Experiment gives Mn3Ga (I4/mmm) an ordered moment of 3 μB (powder, for Mn, neutron diffraction). Within DFT (LDA), Mn3Ga (Fm-3m) (remark: not the ground state) is found to have a DOS near EF (about ±0.2 eV) of 1.462 states/eV per atom, an average Fermi velocity of 1.394 10⁵ m/s, a degree of spin polarisation around EF of 59.54 % and a largest on-site spin moment of 2.755 μ_B.